[r²SCAN] GeNbTe6 in Pm, monoclinic: bulk modulus B0 = 25 GPa
[r2SCAN+rVV10] LaCuSb2 in P4/nmm, tetragonal: bulk modulus B0 = 73 GPa
[r²SCAN] LuBi3O6 in R-3, rhombohedral: bulk modulus B0 = 60 GPa
[r²SCAN] MgZn4Se5 in P3m1, trigonal: bulk modulus B0 = 61 GPa
[r2SCAN+rVV10] wurtzite CdTe: bulk modulus B0 = 42 GPa [measured: CdTe (F-43m): bulk modulus = 42.1 GPa]
[r²SCAN] rutile NbO2: bulk modulus B0 = 254 GPa [measured: NbO2 (distorted rutile (alpha), I41/a): bulk modulus = 230 GPa (powder, equation of state from x-ray diffraction)]
[r²SCAN] La4Al6O15 in C2/c, monoclinic: bulk modulus B0 = 87 GPa
[r²SCAN] Ir2Si in Pnma: bulk modulus B0 = 303 GPa
[r²SCAN] B2 MnNi in Pm-3m: bulk modulus B0 = 152 GPa
[r²SCAN] La8RhGe5 in I-4, tetragonal: bulk modulus B0 = 52 GPa
[r²SCAN] cementite-type Co3C: bulk modulus B0 = 250 GPa [measured: bulk modulus = 237 GPa (synchrotron XRD in a diamond anvil cell)]
[r²SCAN] MoB-type WB: bulk modulus B0 = 362 GPa [measured: bulk modulus = 381 GPa (powder, radial X-ray diffraction in a diamond anvil cell to 36 GPa)]
[r²SCAN] AlSiP in P3m1, trigonal: bulk modulus B0 = 91 GPa
[r²SCAN] CaLa2Bi2 in P4/mbm, tetragonal: bulk modulus B0 = 48 GPa
[r²SCAN] WAlGe in P3_212, trigonal: bulk modulus B0 = 191 GPa
[r²SCAN] Mg2B in P-3m1, trigonal: bulk modulus B0 = 68 GPa